Computed values

We ran MACE-MPA-0 (machine-learned potential) on HfNbGe$_2$O$_8$ (I-4m2, tetragonal) (remark: without LO-TO splitting) and found that its highest zone-center phonon frequency is 832 cm-1.
We ran PBE on ZnCd2S2Se (P3m1) (remark: without LO-TO splitting) and found that its highest zone-center phonon frequency is 303 cm-1.
When InAlPAs (P3m1, trigonal) is calculated with RPBE (remark: without LO-TO splitting), the highest zone-center phonon frequency is 352 cm-1.
When Hg4SSeTe2 (P3m1, no. 156) is calculated with Stillinger-Weber (force field) (remark: without LO-TO splitting), the highest zone-center phonon frequency is 323 cm-1.
We ran PBEsol on TaW (Cmmm, orthorhombic) (-3% uniaxial deformation along [100]) (remark: without LO-TO splitting) and found that its highest zone-center phonon frequency is 206 cm-1.
When Sn2GePb (P3m1) is calculated with PET-OMAD-S (machine-learned potential) (remark: without LO-TO splitting), the highest zone-center phonon frequency is 198 cm-1.
We ran MACE-MPA-0 (machine-learned potential) on ordered Sn$_{0.375}$Si$_{0.625}$ (P-43m, cubic) (+2.4% uniaxial deformation along [111]) (remark: without LO-TO splitting) and found that its highest zone-center phonon frequency is 363 cm-1.
When ZnSnO$_2$ (P4mm, tetragonal) is calculated with LDA (remark: without LO-TO splitting), the highest zone-center phonon frequency is 548 cm-1.
When Ba$_2$ZrSnO$_6$ (P4/mmm, tetragonal) (biaxially strained by +2.4% in the (110) plane) is calculated with PBEsol (remark: without LO-TO splitting), the highest zone-center phonon frequency is 744 cm-1.
When ordered In$_{0.75}$Ga$_{0.25}$Se (P3m1, trigonal) is calculated with MACE-MPA-0+D3(BJ) (machine-learned potential) (remark: without LO-TO splitting), the highest zone-center phonon frequency is 253 cm-1.
When KSrCO$_3$F (P-6m2, hexagonal) (+4.5% strain along [0001], no Poisson relaxation) is calculated with r2SCAN (remark: without LO-TO splitting), the highest zone-center phonon frequency is 1439 cm-1.
We ran MACE-MPA-0 (machine-learned potential) on YSc$_4$InN$_6$ (P4mm, tetragonal) (remark: without LO-TO splitting) and found that its highest zone-center phonon frequency is 601 cm-1.
When ordered Sc$_{0.5}$Al$_{0.5}$N (R-3m, rhombohedral) is calculated with PW91 (remark: without LO-TO splitting), the highest zone-center phonon frequency is 671 cm-1.
When BiNbO$_2$ (R-3m, rhombohedral) is calculated with PBEsol (remark: without LO-TO splitting), the highest zone-center phonon frequency is 509 cm-1.
When ordered AlAs$_{0.5}$Sb$_{0.5}$ (R3m, rhombohedral) (biaxially strained by +1.6% in the (10-10) plane) is calculated with SevenNet-0 (machine-learned potential) (remark: without LO-TO splitting), the highest zone-center phonon frequency is 300 cm-1.
When Sc$_2$ZnPb (P4/mmm, tetragonal) (+4.5% uniaxial deformation along [100]) is calculated with PET-OMat-S (machine-learned potential) (remark: without LO-TO splitting), the highest zone-center phonon frequency is 215 cm-1.
We ran MACE-MPA-0 (machine-learned potential) on Li$_4$Au$_2$GaPb (R3m, rhombohedral) (remark: without LO-TO splitting) and found that its highest zone-center phonon frequency is 343 cm-1.
When Ru$_2$CoNiPt$_4$ (R-3m, rhombohedral) is calculated with SevenNet-0 (machine-learned potential) (remark: without LO-TO splitting), the highest zone-center phonon frequency is 181 cm-1.
When AuZr2 (I4/mmm) (on the lattice of CuZr2) is calculated with PBE (remark: without LO-TO splitting), the highest zone-center phonon frequency is 235 cm-1.
We ran PBE on Li$_2$TaPO$_6$ (P4/m, tetragonal) (remark: without LO-TO splitting) and found that its highest zone-center phonon frequency is 928 cm-1.
We ran PBEsol on ordered Si$_{0.5}$Ge$_{0.5}$ (P3m1, trigonal) (biaxially strained by +2.4% in the (0001) plane) (remark: without LO-TO splitting) and found that its highest zone-center phonon frequency is 450 cm-1. As measured, Si0.5Ge0.5 (diamond-type random alloy, Fd-3m) has a highest zone-centre phonon of 490 cm⁻¹ (film, 300 K, Raman scattering).
We ran r2SCAN+D3(BJ) on α-beryllium chloride (Ibam, orthorhombic) (biaxially strained by +2% in the (100) plane) (remark: without LO-TO splitting) and found that its highest zone-center phonon frequency is 682 cm-1.
We ran PBE on chalcopyrite ZnGeAs2 (I-42d) (+1.5% uniaxial strain along [001]) (remark: without LO-TO splitting) and found that its highest zone-center phonon frequency is 254 cm-1. Measurements on unstrained ZnGeAs2 (I-42d) find a highest zone-centre phonon of 276 cm⁻¹ (room-temperature micro-Raman).
When TaGa (P4/mmm, tetragonal) is calculated with PBE (remark: without LO-TO splitting), the highest zone-center phonon frequency is 226 cm-1.